DFT results

crystal, symmetry, system, measured, functional, remark, result
Sn7Si, R3m, -, -, HSE, -, calculated band gap 0.00 eV
In4AlP4As, Imm2, -, -, HSE, -, formation energy -0.40 eV/atom
HfS6Se2Sn3, C2/m, -, -, rev-vdW-DF2, -, volume 24.8 Å³/atom
Bi3ClO4, P4/mmm, -, Bi3ClO4 (phase not stated): optical gap 2.79 eV (powder), BEEF-vdW, -, calculated band gap 1.02 eV
CrPb4, Im-3m, -, -, LDA, not the ground state, lowest optical phonon at the zone centre (negative if imaginary) -34.62 cm⁻¹
AgHSe, Aem2, "biaxial ε∥ = +3%, (100) plane", -, rVV10, -, lowest optical phonon at the zone centre (negative if imaginary) 47.05 cm⁻¹
ordered Ga0.8Al0.2P0.2As0.8, R3m, "biaxial ε∥ = -2.25%, (0001) plane", -, GGA-PBEsol, -, calculated smallest direct gap 0.842 eV
VPtGe, P21/m, +1.5% biaxial strain in the (100) plane, -, r²SCAN, -, lowest optical phonon at the zone centre (negative if imaginary) 91.39 cm⁻¹
Ag4As4Au3Cu, I-42m, -, -, HISS, -, calculated band gap 0.00 eV
Sr2AuBiO6, C2/m, -0.8% biaxial strain in the (010) plane, -, HISS, -, calculated band gap 3.70 eV
BaI6Sn2, R-3m, -, -, rVV10, -, formation energy -1.27 eV/atom
CaCu2Sn, R-3m, using the CaPd2Sn cell parameters, -, HSE, -, density of states within about 0.2 eV of the Fermi level 0.161 states/eV per atom
Na3AuO, Pm-3m, +2% biaxial strain in the (001) plane, -, PBEsol+D3(BJ), -, volume 18.3 Å³/atom
CuHfSc2, P4/mmm, -, -, LAK, -, density of states within about 0.2 eV of the Fermi level 0.993 states/eV per atom; mean Fermi velocity 2.834 10⁵ m/s
Sr4MgZnAl2In4, P1, -, -, HISS, -, density of states within about 0.4 eV of the Fermi level 0.319 states/eV per atom
Sc3Zn2Ga, P-3m1, +0.8% biaxial strain in the (0001) plane, -, HSE, -, calculated band gap 0.00 eV
CGeW2, P63/mmc, using the Nb2GeC cell parameters, -, PET-OMat-S (machine-learned potential), -, lowest optical phonon at the zone centre (negative if imaginary) 24.05 cm⁻¹
Ag2I4Se, I4/m, -, -, EV93, -, mean electronic relative permittivity 6.273; long-wavelength refractive index (mean over directions) 2.505
ordered BaMg2Se2.5S0.5, C2, -, -, optB86b-vdW, doubtful: it includes the strain energy of another functional's geometry, energy of mixing from BaMg2S3 and BaMg2Se3 in the Immm structure 0.552 meV/atom
CsKSeS, P3m1, -, -, PET-MAD-S 1.6 (machine-learned potential), -, elastic constant C44 10.67 GPa; Poisson's ratio (Hill average) 0.271; longitudinal speed of sound in a polycrystal 2.986 km/s; transverse speed of sound in a polycrystal 1.673 km/s; elastic Debye temperature 165.2 K
antimony sesquioxide (Sb2O3), P21/c, "biaxial ε∥ = -3.6%, (010) plane", unstrained Sb2O3 (Fd-3m): volume 17.17 Å³/atom (diffraction), PET-OMat-S+D3(BJ) (machine-learned potential), -, volume 15.7 Å³/atom
BiO3Sc, Cc, "biaxial ε∥ = -1.5%, (100) plane", -, GGA-PBEsol, -, longest distance from Bi to its first shell of neighbours 2.447 Å; strain normal to the (100) plane 0.973 %
HfPtSi, F-43m, -2% uniaxial deformation along [001], -, LDA, -, "energy relative to the unstrained cell 3.468 meV/atom; uniaxial stress, positive in tension -3.080 GPa"
MnO6SnSr2, I4/m, "(001) in-plane biaxial strain of +2.4%, no out-of-plane cell relaxation", -, HSE, -, "largest spin moment on one atom 2.783 μB; energy relative to the unstrained cell 16.36 meV/atom; mean in-plane stress, positive in tension 8.597 GPa"